According to PET-OMat-S (machine-learned potential), TiMo3N2 in Imm2 has a volume per atom of 12 Å³/atom. At the LDA level, hexagonal TiSe₂ in P6₃/mmc, #194 shows a volume per atom of 20 Å³/atom. In the lab, TiSe2 (P-3m1) shows a volume of 21.60 Å³/atom (diffraction). At the MACE-MPA-0 (machine-learned potential) level, Ti4Co7Ge6 in Im-3m (at 8 GPa) shows a volume per atom of 13 Å³/atom. According to PET-MAD-S 1.6 (machine-learned potential), Ga5AlN6 in P3m1 has a volume per atom of 11 Å³/atom. At the LDA level, cubic InBi in Pm3̄m, #221 shows a volume per atom of 28 Å³/atom. In the lab, InBi (P4/nmm) shows a volume of 29.88 Å³/atom (diffraction). At the CHGNet 0.3.0 (machine-learned potential) level, monoclinic BiSbS₃ in C2, #5 (under biaxial strain of +3% in the (001) plane) shows a volume per atom of 27 Å³/atom. According to Buckingham (force field), anatase TiO2 in I41/amd (+0.8% biaxial strain in the (100) plane) has a volume per atom of 11 Å³/atom. When unstrained TiO2 (I41/amd) is measured, the volume is 11.36 Å³/atom (diffraction). At the LDA level, Bi2RuFeO6 in R3 shows a volume per atom of 12 Å³/atom. According to GGA-PBEsol, tetragonal ScMn₂AlAs in I4mm, #107 has a volume per atom of 15 Å³/atom. According to GGA-PBE, Fe2Co2N in P4/mmm has a volume per atom of 11 Å³/atom. According to PET-OMAD-S+D3(BJ) (machine-learned potential), monoclinic Ge₂SiN₄ in Pm, #6 has a volume per atom of 12 Å³/atom. According to PBE+D4, monoclinic CuAlCl₄ in P2/m, #10 has a volume per atom of 21 Å³/atom. In experiments on CuAlCl4 (Pna21), the volume is 25.06 Å³/atom (293 K, diffraction). According to GGA-PBE, cubic ordered CuZnAs₀.₂₅P₀.₇₅ in P4̄3m, #215 has a volume per atom of 16 Å³/atom. According to r²SCAN, trigonal WAlN₂ in P3m1, #156 (under biaxial strain of +1.2% in the (0001) plane) has a volume per atom of 11 Å³/atom. At the r²SCAN level, rock salt AgCl in Fm3̄m, #225 shows a volume per atom of 21 Å³/atom. In experiments on it, the volume is 21.33 Å³/atom (diffraction). At the GGA-PBE level, FeB-type ZrSi (under biaxial strain of +1.5% in the (010) plane) shows a volume per atom of 18 Å³/atom. When unstrained ZrSi (Pnma) is measured, the volume is 17.41 Å³/atom (diffraction).